{"formula": "orthorhombic Al3Ni2Pt (100) surface", "sg": "Cmmm, orthorhombic", "case": "4.1 Å film", "xc": "rev-vdW-DF2", "workfunction [eV]": 5.1}
{"formula": "LiMg2Ag", "sg": "Fm-3m", "case": "(110) surface, 11.8 Å film", "xc": "DFT (PBEsol)", "remark": "doubtful: it includes the strain energy of another functional's geometry", "specific surface energy [J/m^2]": 1.0}
{"formula": "tetragonal NbCs3O8", "sg": "I-42m, tetragonal", "case": "neutral Cs vacancy defect (8-fold site), 48-atom cell", "xc": "HSE06 hybrid DFT", "calculated maximum bandgap in the neighbourhood of the Fermi energy [eV]": 4.097, "calculated electronic gap between occupied and empty levels [eV]": 0.000, "net spin magnetisation per cell [μ_B]": 1, "maximum local spin moment [μ_B]": 0.100}
{"formula": "monoclinic Sn2Ge6TeSSe6", "sg": "Cm, monoclinic", "xc": "rVV10", "atomic volume [Å^3/atom]": 26}
{"formula": "monoclinic TiZrHfGeO8", "sg": "P2, monoclinic", "xc": "SevenNet-0 (machine-learned potential)", "atomic volume [Å^3/atom]": 13}
{"formula": "trigonal AlGa3Sb4", "sg": "P3m1, trigonal", "xc": "MS2", "calculated maximum bandgap in the neighbourhood of the Fermi energy [eV]": 0.382, "calculated electronic gap between occupied and empty levels [eV]": 0.382}
{"formula": "tetragonal IrZr2", "sg": "I4/mcm, tetragonal", "case": "substitutional Si on the Ir site, 1 in 8", "xc": "DFT (PBEsol)", "substitution energy [eV]": -0.1}
{"formula": "rhombohedral graphite (C)", "sg": "R-3m, rhombohedral", "case": "ultrathin sheet, 2 layers", "xc": "rSCAN", "workfunction [eV]": 4.4, "expt.": "C (epitaxial graphene on buffer layer, P63/mmc): work function = 4.28 eV (monolayer, XPEEM photoemission threshold)"}